Na₂RuO₃ (#12)
functional: DFT (PBE)
V/N: 11.6 Å³ per atom
experiment: Na2RuO3 (C2/c): volume = 11.30 Å³/atom (diffraction)